Calculated properties

r2SCAN meta-GGA predicts that SrSi2 (P-3m1) has a cell volume per atom of 23 Å3/atom. As measured, SrSi2 (P4132) has a volume of 23.26 Å³/atom (diffraction).
r2SCAN meta-GGA gives Si7C (P-4m2) (-0.8% biaxial strain in the (110) plane) a cell volume per atom of 17 Å3/atom.
HSE06 hybrid DFT predicts that cubic SrMg₂Y (Fm-3m) has a cell volume per atom of 32 Å3/atom.
r2SCAN meta-GGA gives cubic Ti₆RhNi (Pm-3) a cell volume per atom of 15 Å3/atom.
r2SCAN meta-GGA gives cubic TaRuPt₄ (F-43m) a cell volume per atom of 16 Å3/atom.
r2SCAN meta-GGA gives orthorhombic In₂Al₂N₃As (Pmm2) a cell volume per atom of 15 Å3/atom.
HSE06 hybrid DFT predicts that cubic Pd₂AgZn (Fm-3m) has a cell volume per atom of 15 Å3/atom.
GGA-PBEsol predicts that orthorhombic ordered Ga₁.₅Al₀.₅NP (Cmm2) has a cell volume per atom of 15 Å3/atom.